First-principles data

Calculations on a (010)-oriented surface of TaWMo in Cmmm (film thickness 6.8 Å) with DFT-PBE yield a theoretical energy gap of 0.00 eV. With SevenNet-l3i5 (machine-learned potential), we obtain for a neutral P vacancy defect in ordered InP0.5As0.5 in R3m (in-plane biaxial strain of +3%, (0001) orientation (pseudocubic {111}), 28-atom simulation cell, elemental phases as reference) an energy of formation of 1.99 eV. With DFT-PBEsol, we obtain for a (100)-oriented surface of TiMo2RuN2 in Imm2 (film thickness 4.2 Å) a WF of 3.93 eV. Calculations on a neutral S-on-Mo antisite in TiMoS3Se in P3m1 (24-atom supercell) with r2SCAN+D3(BJ) (remark: doubtful) yield a D(E) averaged from about 0.4 eV below to about 0.4 eV above E_F of 0.439 states/eV per atom. Calculations on GaAl3B2N6 in Cm with DFT-PBE yield an atomic volume of 10.0 Å3/atom. Calculations on a free-standing 2D crystal of ZrSnS2Se2 with DFT-PBE yield a D(E) averaged from about 0.4 eV below to about 0.4 eV above E_F of 0.172 states/eV per atom. With DFT-HSE06, we obtain for a sheet of MoSe2 an ionisation energy of 5.73 eV. With PET-OMAD-S (machine-learned potential), we obtain for a (100)-oriented surface of Rb5Sr2Bi3 in I4/mmm (film thickness 11.7 Å) a surface energy per unit area of 0.26 J/m². With HSE06@PBE, we obtain for WSSe in R3m a theoretical min. direct gap of 2.345 eV. In the lab, WSSe (alloy, P63/mmc) shows an optical gap of 1.77 eV (1 layer, micro-photoluminescence peak). Calculations on In5P4Sb in R3m with PET-OMat-S+D3(BJ) (machine-learned potential) yield a lowest Γ-point phonon frequency excluding acoustic modes (imaginary reported as negative) of 26.28 cm⁻¹. Calculations on a (010)-oriented surface of Li2MnO2F in Cc (film thickness 13.1 Å) with MS2 yield a maximum site-projected spin moment of 3.653 μ_B. With DFT-PBE, we obtain for a (0001)-oriented surface of D019 NbCo3 (film thickness 8.3 Å) a WF of 4.95 eV.